compound  space group  system  theory  volume [A^3/atom]  experiment
YAlO3  R-3c, rhombohedral  at 4 gigapascals  DFT (r2SCAN)  9.9  YAlO3 (P63/mmc) at ambient pressure: volume 12.34 Å³/atom (diffraction)
ScYAl2O6  P-3m1, trigonal  -1% (0001) biaxial strain  DFT (PBE)  11.2  -